Task: estimate the r²SCAN+SOC result for Ga2NbV2 (space group #127) (uniaxial [110] strain of -1.6%).
Answer: average DOS within approximately ±0.2 eV of the Fermi level 0.469 states/eV per atom

Q: What does TASK give for CaPb2Te3 (space group Immm) (-1% uniaxial strain along [010]) (remark: doubtful)?
A: The CBM effective mass is 0.18 m₀.

Task: estimate the DFT-LDA result for C12H6Se6 (space group #15) (P = 8 GPa).
Answer: computed energy band gap 0.2 eV

Q: What does HSE give for GaBPAs (space group #160) (+2.4% equibiaxial strain in (0001))?
A: The computed energy band gap is 1.6 eV.

Task: estimate the r²SCAN result for Zn2AgCu3Si2S8 (space group #5).
Answer: computed lowest direct bandgap 1.575 eV

Task: estimate the PET-OMat-S (machine-learned potential) result for Zn2SrTe3 (space group #164).
Answer: heat of formation -0.6 eV atom⁻¹

Q: What does r²SCAN give for η-Sn4Au (space group #68)?
A: The unit-cell parameter a is 6.493 Å, the cell length b is 12.04 Å, the lattice constant c is 6.535 Å, the D_calc is 8.737 g/cc, the mean nearest-neighbour distance is 2.892 Å and the smallest first-neighbour distance of gold is 2.892 Å.
Experiment gives it a = 6.516 Å (298 K, Bond X-ray diffractometry, on the paper's own axes). Experiment gives Sn4Au (Aea2) a density of 8.931 g/cm³ (297.8 K, specific gravity of alloy at this composition).

Q: What does HSE12s give for Co2Ni2Mo3Ta (space group #42) (at the lattice parameters of TaMo3Rh2Co2) (remark: doubtful: the k-mesh, or the interpolation on it, may be too coarse)?
A: The average DOS within approximately ±0.2 eV of the Fermi level is 0.529 states/eV per atom.

Task: estimate the r²SCAN result for CsPbBr3 (space group Cmcm) (+2% uniaxial strain along [100]).
Answer: strain energy 0.942 meV/atom and axial stress under uniaxial loading (tensile positive) 0.410 GPa

Q: What does HISS give for CoCa3O (space group #221) (++− spin pattern) (remark: doubtful)?
A: The relative energy vs. the run started with all spins parallel is 24.42 meV per Co atom.

Q: What does HSE give for Ca2YTe3 (space group P-3m1)?
A: The average DOS within approximately ±0.2 eV of the Fermi level is 0.250 states/eV per atom, the Hill shear modulus is 28.58 GPa, the Young's modulus (Voigt–Reuss–Hill average) is 71.35 GPa, the elastic constant C11 is 83.35 GPa, the elastic constant C12 is 24.16 GPa and the elastic constant C13 is 33.86 GPa.

Task: estimate the r²SCAN result for Pd2CeCaAs2 (space group #51).
Answer: magnetic moment 0.1 μB/atom

Q: What does HSE06+D3(BJ) give for C5H11NO2 (space group P21/c) (at 2 GPa)?
A: The computed energy band gap is 7.5 eV.

Q: What does DFT-LDA give for C16H4F6P2Te2 (space group P-1)?
A: The computed lowest direct bandgap is 1.228 eV.

Q: What does SevenNet-0 (machine-learned potential) give for YAuGa (space group C2/m)?
A: The Hill shear modulus is 16.93 GPa, the Young's modulus (Voigt–Reuss–Hill average) is 47.53 GPa, the Poisson's ratio (Hill) is 0.404, the polycrystalline longitudinal sound velocity is 3.363 km s⁻¹, the shear sound speed (polycrystalline) is 1.349 km s⁻¹ and the θD from elastic constants is 164.4 K.

Task: estimate the DFT-LDA result for TaCo (space group Pm-3m) (remark: not the ground state; doubtful).
Answer: cell volume per atom 13 Å3/atom